formula  space group  system  lab value  method  remark  result
ScPbIO6  P312  on the lattice of GaPbIO6  -  MACE-MPA-0 (machine-learned potential)  -  bulk modulus B0 110 GPa
C24H16  P2_1, monoclinic  -  C24H16 (P21): optical gap 2.21 eV (film, UV-vis absorption onset)  HISS  -  calculated minimum vertical band gap 1.726 eV
ordered NaInAs0.75P0.25  P1, triclinic  -  -  r2SCAN+SOC  doubtful: it includes the strain energy of another functional's geometry  formation energy per atom -0.49 eV atom⁻¹
C12H10Cl2CdN2O4  P-1, triclinic  -  -  r2SCAN  doubtful: it includes the strain energy of another functional's geometry  formation energy per atom -0.46 eV atom⁻¹
Pt4YBa  F-43m, cubic  -  -  HSE06  -  calculated electronic band gap 0.00 eV
IrOs2  C2/m, monoclinic  -  -  optB88-vdW  -  density of states within about 0.2 eV of the Fermi energy 0.787 states/eV per atom
InHf4C2Sb  P-6m2, hexagonal  7.5 GPa  -  r2SCAN-L  -  calculated electronic band gap 0.00 eV
tetragonal AuCsBr3 perovskite  I4/mmm, tetragonal  -2.4% biaxial strain in (001), no Poisson relaxation  unstrained AuCsBr3 (distorted perovskite, I4/mmm): optical gap 1.6 eV (optical reflectivity)  revTPSS  -  calculated electronic band gap 0.35 eV